We ran HSE06 on RbGaP (C2/m) and found that its calculated Eg^dir is 1.462 eV.
Measurements on bulk YNbO4 (C2/c) find a band gap of 4.1 eV (powder, absorption edge and luminescence excitation). When a (001) slab of tetragonal yttrium niobate (8.2-Å-thick slab) is calculated with HSE12, the calculated Eg^dir is 5.995 eV.
We ran HSE06 on the (010) surface of Al2Si2O7 (C2/m) (12.2 Å film) and found that its calculated Eg^dir is 6.594 eV.
We ran HSE12s on Hf2TiS4Se2 (C2/m) (remark: doubtful: the run may have ended in a false, metastable or unconverged electronic or spin state) and found that its calculated Eg^dir is 1.237 eV.
We ran HSE06 on a (100) film of ScTe4 (~13 Å thick) and found that its calculated Eg^dir is 0.883 eV.
When a (110) slab of ordered Sn0.25Ge0.75 (Imm2) (film thickness: 11.9 Å, termination: H) is calculated with HSE03+SOC, the calculated Eg^dir is 0.867 eV.
We ran HSE06 on the (100) surface of HfSn2GeO8 (Cmmm) (9.9 Å film) and found that its calculated Eg^dir is 2.777 eV.
In experiments on bulk HgS (hexagonal, P3121), the band gap is 2.0 eV (300 K). We ran HSE06 on the (100) surface of HgS (Pmmn) (4.2 Å film) and found that its calculated Eg^dir is 2.497 eV.
When the (11-20) surface of K5AuP2 (R-3m) (5.6 Å film) is calculated with HSE06, the calculated Eg^dir is 0.327 eV.
When bulk CdO (rocksalt, Fm-3m) is measured, the smallest direct gap is 2.3 eV (optical band gap). We ran GGA-PBEsol on a (11-20) slab of wurtzite cadmium oxide (5.4-Å-thick slab) and found that its calculated Eg^dir is 0.906 eV.
We ran r2SCAN+SOC on the (101) surface of Sr2Sb2Te (I4/mmm) (8.3 Å film) and found that its calculated Eg^dir is 0.313 eV.
When a (100) slab of ordered MgS0.2Te0.8 (I-4m2) (4.5-Å-thick slab) is calculated with HSEsol (remark: doubtful: the cells may differ in a second way, such as a distortion that only some of them made, so their differences needn't come from the stated change), the calculated Eg^dir is 3.096 eV.
We ran HSE06 on a (11-20) slab of FrLuSe2 (R-3m) (6.2-Å-thick slab) and found that its calculated Eg^dir is 2.258 eV.
When the (110) surface of KHgTlTe (F-43m) (8.5 Å film) is calculated with r²SCAN (remark: doubtful: the cells may differ in a second way, such as a distortion that only some of them made, so their differences needn't come from the stated change), the calculated Eg^dir is 1.274 eV.
When bulk CuInS2 (chalcopyrite, I-42d) is measured, the band gap is 1.5 eV. When a (010) slab of copper indium sulfide (Pna21) (3.9-Å-thick slab) is calculated with r2SCAN+D3(BJ), the calculated Eg^dir is 1.439 eV.
We ran HSE12s on Ra2TlTaO6 (Fm-3m) and found that its calculated Eg^dir is 4.235 eV.
When a sheet of 2H-WTe2 (P63/mmc) (1 layer) is calculated with LDA, the calculated Eg^dir is 1.060 eV.
When In2GaP2Sb (Cm) is calculated with HSE06, the calculated Eg^dir is 0.611 eV.
We ran HSEsol on a (100) slab of CsPb2Cl5 (Immm) (8.7-Å-thick slab) and found that its calculated Eg^dir is 4.377 eV.
When the (11-20) surface of K6AsBi (P-6m2) (8.9 Å film) is calculated with HISS, the calculated Eg^dir is 0.183 eV.
We ran HSE06@PBE on a (010) slab of SiGe2N4 (P21/m) (7.6-Å-thick slab) and found that its calculated Eg^dir is 2.260 eV.
In the lab, In3PAs2 (alloy, F-43m) shows a band gap of 0.7 eV (0 K, transmission edge and photoluminescence). When In3PAs2 (Imm2) is calculated with r²SCAN, the calculated Eg^dir is 0.367 eV.
We ran TM on a (010) slab of ZnSnPSb (Cc) (12.7-Å-thick slab) and found that its calculated Eg^dir is 0.881 eV.
When a (11-20) slab of KScSe2 (R-3m) (5.9-Å-thick slab) is calculated with HSE06, the calculated Eg^dir is 2.234 eV.
When CdHfF6 (Fm-3m) is calculated with HISS+SOC, the calculated Eg^dir is 9.560 eV.
We ran r²SCAN on a (110) slab of pyrite-type magnesium ditelluride (5.0-Å-thick slab) and found that its calculated Eg^dir is 1.438 eV.
We ran HISS on ZrSn2S2Se4 (C2/m) and found that its calculated Eg^dir is 1.769 eV.
When a (100) film of K2MgGeSe4 (slab thickness of about 12 Å, indexed in the ordered cell, Se atoms nearest the surface replaced with Te) is calculated with vdW-DF, the calculated Eg^dir is 1.706 eV.
We ran r²SCAN on the (010) surface of GaAl2As2Sb (Imm2) (6.2 Å film) and found that its calculated Eg^dir is 1.129 eV.
We ran HISS on a (110) film of MgF2 (about 10 Å thick, with Cl for the outermost F) and found that its calculated Eg^dir is 4.968 eV.
We ran r2SCAN+D4 on CuTeSeCl (P21/c) and found that its calculated Eg^dir is 1.066 eV.
We ran HSE06 on SrIn2I4 (C2/m) and found that its calculated Eg^dir is 3.238 eV.